DFT results

Task: estimate the DFT-PBEsol result for body-centered cubic K (remark: doubtful).
Answer: mean atomic volume 70.7 Å^3/atom
In the lab, K (Im-3m) shows a volume of 72.23 Å³/atom (78 K, diffraction).

Q: What does DFT-PBE give for CdBeSSe (P3m1)?
A: The hole effective mass (harmonic mean over directions) is 0.472 m0.

Q: What does GLLB-SC give for In2AlN3 (#164) (uniaxially strained by -2.4% along [0001])?
A: The me* is 0.17 m0.

Q: What does DFT-PBEsol give for Li2Zn2AsP (#115) ((1,1) superlattice)?
A: The Debye temperature from elastic constants is 439.5 K.

Q: What does DFT-r2SCAN give for MoSiC2 (R3m)?
A: The a is 3.105 Å, the lattice parameter c is 16.68 Å, the volumetric mass density is 5.295 g/cc and the mean distance to the closest neighbouring atom is 1.929 Å.

Q: What does DFT-PBEsol give for Pt2Ga3 (#164)?
A: The mean atomic volume is 16.3 Å^3/atom.
In the lab, it shows a volume of 15.95 Å³/atom (diffraction).

Task: estimate the DFT-r2SCAN result for nitratine (NaNO3) (R-3c) (at 2.5 GPa).
Answer: mean atomic volume 11.3 Å^3/atom
In experiments on NaNO3 (R-3c) at ambient pressure, the volume is 12.48 Å³/atom (293 K, diffraction).

Q: What does AM05 give for delta-WN (at the lattice parameters of WC)?
A: The density of electronic states g(E) within roughly 0.2 eV on either side of the Fermi level is 0.490 states/eV per atom and the average Fermi velocity is 7.175 10⁵ m/s.

Task: estimate the DFT-PBEsol result for SrMg2Si2 (P-3m1).
Answer: direction-averaged Drude plasma frequency 4.204 eV, intraband plasma frequency ωp (E ∥ ab) 4.347 eV, Drude ħω_p (c-axis component) 3.904 eV, direction-averaged resistivity scaling figure of merit (ρ0λ) 12.59 10⁻¹⁶ Ω m², bulk resistivity × MFP, basal plane 11.65 10⁻¹⁶ Ω m² and ρ0 × λ (∥ c) 15.01 10⁻¹⁶ Ω m²

Q: What does DFT (LDA) give for half-Heusler TiNiSi (uniaxially strained by +1.2% along [001])?
A: The hole effective mass (harmonic mean over directions) is 1.137 m0 and the total energy per atom referenced to zero strain is 1.365 meV atom⁻¹.

Task: estimate the DFT-PBEsol result for Sc4Sb3P (#221).
Answer: mean atomic volume 22.9 Å^3/atom

Task: estimate the DFT-r2SCAN result for B2 RuAl (Pm-3m) (+2.4% biaxial strain in the (001) plane).
Answer: lowest zone-center optical phonon frequency (negative if imaginary) 300.7 1/cm, phonon-limited basal-plane resistivity at 300 K 7.723 μΩ cm, phonon-limited electrical resistivity ρc at 300 K 7.324 μΩ cm, dimensionless electron–phonon coupling λel-ph 0.407 and electron mean free path (EMFP) at 300 K 8.184 nm
Experiment gives unstrained RuAl (Pm-3m) a resistivity of 14.3 μΩ cm (polycrystal, 300 K, van der Pauw).

Q: What does DFT-r2SCAN give for RhCuAl2 (P4/mmm)?
A: The density of electronic states g(E) within roughly 0.2 eV on either side of the Fermi level is 0.280 states/eV per atom, the average Fermi velocity is 7.405 10⁵ m/s, the shear modulus (VRH average) is 78.68 GPa, the Young's modulus (Voigt–Reuss–Hill average) is 204.4 GPa, the elastic stiffness coefficient c11 is 238.3 GPa and the elastic stiffness coefficient c12 is 132.3 GPa.

Q: What does HSE06@PBE give for NaCl-type NaBr?
A: The calculated band-gap energy is 5.33 eV.
Experiment gives it a band gap of 7.5 eV (NaCl structure).

Task: estimate the DFT (LDA) result for defect chalcopyrite HgAl2S4.
Answer: mean atomic volume 21.4 Å^3/atom
As measured, it has a volume of 22.07 Å³/atom (diffraction).

Task: estimate the PET-OMAD-S (machine-learned potential) result for InAl2P2N (#156).
Answer: E_form -0.43 eV/atom

Task: estimate the PET-OMAD-S (machine-learned potential) result for AgAlTe2 (#122).
Answer: elastic stiffness coefficient c44 22.29 GPa, Poisson's ratio (Hill) 0.346, longitudinal wave velocity of the polycrystalline aggregate 3.582 km s⁻¹, polycrystalline transverse sound velocity 1.739 km s⁻¹ and Debye temperature from elastic constants 187.2 K

Task: estimate the PET-OMAD-S (machine-learned potential) result for rutile ZnF2 (+1% (001) biaxial strain).
Answer: mean atomic volume 11.8 Å^3/atom
In the lab, unstrained ZnF2 (P42/mnm) shows a volume of 11.56 Å³/atom (diffraction).

Q: What does SCAN give for B2 PdCu (#221)?
A: The mean atomic volume is 13.2 Å^3/atom.
In experiments on PdCu (Pm-3m), the volume is 13.34 Å³/atom (diffraction).

Task: estimate the DFT-r2SCAN result for AuCu2In (P3m1) (on the lattice of AuAg2In) (remark: doubtful).
Answer: average Fermi velocity 9.538 10⁵ m/s

Task: estimate the WC result for cubic perovskite CsHgF3.
Answer: me* 0.34 m0

Q: What does GFN1-xTB (tight binding) give for rock salt AgCl (P = 2 GPa)?
A: The me* is 0.70 m0.
In experiments on AgCl (Fm-3m) at ambient pressure, the electron mass is 0.431 m_e (polaron mass, cyclotron resonance).

Task: estimate the DFT-PBE result for L12 TiZn3 (Pm-3m) (remark: without LO-TO splitting).
Answer: highest Γ-point phonon frequency 249 1/cm

Q: What does DFT-PBEsol give for TiRu (Pm-3m) (on the lattice of HfRu)?
A: The mean distance to the closest neighbouring atom is 2.779 Å and the average Ti-site bond length (8 nearest neighbors) is 2.779 Å.